Computed values

## MgPd2As in Pnma
DFT-HSE06 results
remark: doubtful: it includes the strain energy of another functional's geometry
E_form: -0.74 eV per atom

## intermetallic CuZn3Ga in #63
PET-OMat-S (machine-learned potential) results
E_form: -0.02 eV per atom

## K2SBrCl5 in #107
DFT-r2SCAN results
E_form: -1.12 eV per atom

## Hf3Zr2Ti2N7 (hafnium zirconium titanium nitride) in #12
MACE-MPA-0 (machine-learned potential) results
E_form: -1.77 eV per atom

## TlGaSe2 (thallium gallium selenide) in #140
DFT (LDA) results
remark: doubtful: it includes the strain energy of another functional's geometry
E_form: -0.49 eV per atom

## SnGe2Te6 in C2/c
DFT (LDA) results
remark: doubtful: it includes the strain energy of another functional's geometry
E_form: 0.05 eV per atom

## Li2SiGe3As6 in #1
PET-MAD-S 1.6 (machine-learned potential) results
E_form: -0.22 eV per atom

## intermetallic Y6PtZn5 in #65
DFT-HSE06 results
remark: doubtful: it includes the strain energy of another functional's geometry
E_form: -0.57 eV per atom

## Sc6As5Se in #12
DFT-HSE06 results
remark: doubtful: it includes the strain energy of another functional's geometry
E_form: -1.68 eV per atom

## Ca3PCl3 in #221
PET-OMAD-S (machine-learned potential) results
E_form: -2.07 eV per atom

## intermetallic Fe3Co5 in #156
DFT-HSE06 results
remark: doubtful: it includes the strain energy of another functional's geometry
E_form: 0.19 eV per atom

## ordered Mg0.5Hg0.5S in #33
r2SCAN+SOC results
remark: doubtful: it includes the strain energy of another functional's geometry
E_form: -0.96 eV per atom

## intermetallic Ag5In4 in #2
DFT (LDA) results
remark: doubtful: it includes the strain energy of another functional's geometry
E_form: 0.01 eV per atom

## Zn3CdAs4O14 in #1
DFT-PBEsol results
E_form: -1.34 eV per atom

## NaIn2I3 (sodium indium iodide) in #71
DFT-r2SCAN results
E_form: -0.94 eV per atom

## LaPdGaAl in R3m
PET-OMAD-S (machine-learned potential) results
E_form: -0.73 eV per atom

## intermetallic Zr5Al3 in #140
MS-PBEl results
remark: doubtful: it includes the strain energy of another functional's geometry
E_form: -0.38 eV per atom
observed: formation enthalpy -384 kJ/mol (Knudsen effusion)

## CuInSbS4 in #74
PET-OMat-S (machine-learned potential) results
E_form: -0.33 eV per atom

## intermetallic Ta5VMo4 in #123
DFT-HSE06 results
remark: doubtful: it includes the strain energy of another functional's geometry
E_form: -0.16 eV per atom

## Zr3SeS in #63
DFT-PBEsol results
E_form: -1.22 eV per atom

## LiRuO3 (lithium ruthenium oxide) in #12
TPSS results
remark: doubtful: it includes the strain energy of another functional's geometry
E_form: -1.25 eV per atom

## intermetallic Fe3Co2Pt4 in #12
DFT-r2SCAN results
E_form: -0.26 eV per atom

## intermetallic CoPt8 in #139
OFR2 results
remark: doubtful: it includes the strain energy of another functional's geometry
E_form: -0.05 eV per atom

## CdAlInO4 in Imma
DFT-PBEsol results
E_form: -1.97 eV per atom

## ordered Mg0.4Cd0.6S in #166
PBEsol+D3(BJ) results
remark: doubtful: it includes the strain energy of another functional's geometry
E_form: -1.07 eV per atom

## Zr3GaO in Cmcm
DFT-r2SCAN results
E_form: -1.51 eV per atom

## CsRbNbVN4 in F-43m
DFT-r2SCAN results
E_form: -1.00 eV per atom

## Mg2CoCu3O6 (magnesium cobalt copper oxide) in #6
DFT-HSE06 results
remark: doubtful: it includes the strain energy of another functional's geometry
E_form: -1.48 eV per atom

## Te2Se in #160, free-standing 2D crystal, 1-layer slab
rVV10 results
E_form: 0.19 eV per atom

## Mn5Fe2 in C2/c
DFT-PBEsol results
E_form: -0.07 eV per atom

## Ta2CN in P-6m2
DFT (LDA) results
remark: doubtful: it includes the strain energy of another functional's geometry
E_form: -1.08 eV per atom

## Cr8B3C in #89
r2SCAN-L results
E_form: -0.20 eV per atom